| Formula | Symmetry | Case | measured | Functional | Remark | Volume [Å³/atom] |
|---|---|---|---|---|---|---|
| Al2AsSb | P3m1 | at 2 GPa | - | SCAN | - | 25.2 |
| Ni6BiSb | Cmmm | - | - | HSE06 | doubtful: it relaxed to a cell whose proportions differ from the given one's by over 8% | 13.0 |
| ordered PbSe₀.₂₅Te₀.₇₅ | No. 47 | - | - | r2SCAN0+SOC | - | 32.9 |
| Cu₂SnS₃ | No. 44 | +2% biaxial strain in the (001) plane | unstrained Cu2SnS3 (Cc): volume = 20.06 Å³/atom (293 K, diffraction) | MACE-MPA-0 (machine-learned potential) | - | 20.6 |